Calculated properties

[PBE] InAlN2 (space group P3m1), at 1.5 GPa: volume = 13.1 Å³ per atom
[MACE-MPA-0 (machine-learned potential)] ordered Si1.5Ge1.5N4 (space group R3, No. 146), +3% uniaxial deformation along [0001]: volume = 10.9 Å³ per atom
[PBE] c-boron phosphide, biaxial ε∥ = +1.6%, (001) plane: density = 2.881 g/cm³, mean distance to the nearest neighbour = 1.985 Å, shortest distance from P to its first shell of neighbours = 1.985 Å, longest distance from P to its first shell of neighbours = 1.985 Å, strain normal to the (001) plane = -0.687 % [expt.: unstrained BP (sphalerite, F-43m): density 2.97 g/cm³ (theoretical (X-ray) density)]
[PET-OMat-S (machine-learned potential)] sulfur (space group P3121, No. 152): bulk modulus = 6 GPa [expt.: S (orthorhombic, Fddd): bulk modulus 7.61 GPa]
[PBE] WRuAl3 (space group I4mm): volume = 14.6 Å³ per atom
[r²SCAN] ordered ZnSe0.8Te0.2 (space group I-4m2, No. 119): hole mass (harmonic mean over directions) = 0.296 m_e
[PBEsol] CuAu-ordered GaAs0.5Sb0.5 (space group P-4m2, No. 115) (remark: doubtful: the k-mesh, or the interpolation on it, may be too coarse): longitudinal speed of sound in a polycrystal = 4.301 km/s, transverse speed of sound in a polycrystal = 2.425 km/s, elastic Debye temperature = 272.6 K
[GFN1-xTB (tight binding)] WMoS2Se2 (space group Pm, No. 6): hole mass (harmonic mean over directions) = 0.844 m_e
[PBE+D3(BJ)] ordered AlAs0.5Sb0.5 (space group P-4m2, No. 115): volume = 25.8 Å³ per atom
[LDA] ZnGeN2 (space group R3m): volume = 11.2 Å³ per atom [expt.: ZnGeN2 (Pna21): volume 11.40 Å³/atom (diffraction)]
[PBEsol] Ni2HfTiO6 (space group R3, No. 146), biaxial ε∥ = +1.6%, (0001) plane: net moment = 0.40 μB per atom
[PET-OMat-S (machine-learned potential)] CaFe4O8 (space group R-3m, No. 166): volume = 12.1 Å³ per atom